First-principles data

Sn5Si3 (P3m1), -0.75% biaxial strain in the (0001) plane by DFT (PBEsol) → cell volume per atom 28 Å³ per atom
Si2CO6 (C2), +2% uniaxial strain along [010] by PBE+D3 → electron effective mass m* 0.54 mₑ
high quartz (silica), +3% (11$\bar{2}$0) biaxial strain, out-of-plane dimension fixed by DFT-LDA → electron effective mass m* 0.52 mₑ; vs measured: SiO2 (amorphous): electron mass 0.5 m_e (film, tunnelling effective mass, thermally grown thin oxide, Fowler-Nordheim tunnelling)
SnIn$_2$ (Fm$\bar{3}$m, #225) by PET-OMAD-S (machine-learned potential) → lowest Γ-point phonon frequency excluding acoustic modes (imaginary reported as negative) 86.20 cm-1
VTaSe$_5$ (Pm, #6), at 4 GPa by SCAN → magnetization M 0.1 μB per atom
PtFeMn (P3m1, #156) by SevenNet-0 (machine-learned potential) (remark: without LO-TO splitting) → maximum zone-center phonon frequency (no LO-TO splitting) 395 cm-1
Zn$_3$SnO$_4$ (P3m1, #156) by MACE-MPA-0 (machine-learned potential) → cell volume per atom 14 Å³ per atom
L12 Cu$_3$Pd (Pm$\bar{3}$m, #221) by PW91 → cell volume per atom 13 Å³ per atom; vs measured: volume 12.56 Å³/atom (diffraction)
ordered Sn$_{0.25}$Si$_{0.75}$C (P$\bar{4}$3m, #215), (111) in-plane biaxial strain of -0.5% by MACE-MPA-0 (machine-learned potential) → cell volume per atom 12 Å³ per atom
GeScSbSe$_4$ (I$\bar{4}$m2, #119) by PET-OMat-S (machine-learned potential) → lowest Γ-point phonon frequency excluding acoustic modes (imaginary reported as negative) -123.3 cm-1
Ge$_2$CO$_2$ (I$\bar{4}$m2, #119), -3% (001) biaxial strain, out-of-plane dimension fixed by PBE+D3(BJ) → static dielectric constant κ 9
Pb$_3$Fe$_2$O$_8$ (C2, #5) by PBE+U → max. atomic spin moment m$_s$ 4.120 μB
ZnCa$_3$O$_4$ (Pm$\bar{3}$m, #221) by DFT-LDA → ΔH$_f$ -2.8 eV/atom
ReO3-type tungsten trioxide by WC → calculated energy gap 0.6 eV; vs measured: WO3 (P21/c): band gap 2.8 eV (n-type)
CuBa$_2$TeO$_6$ (I4/mmm, #139) by HSE06 hybrid DFT → max. atomic spin moment m$_s$ 0.789 μB
InScAsCl (R3m), at 4 GPa by rev-vdW-DF2 → a-axis lattice constant 3.841 Å, c lattice constant 24.13 Å, D$_{calc}$ 4.365 g/cc, mean nearest-neighbour distance 2.572 Å, minimum first-shell distance around As 2.583 Å, largest As–ligand distance in the first coordination shell 2.583 Å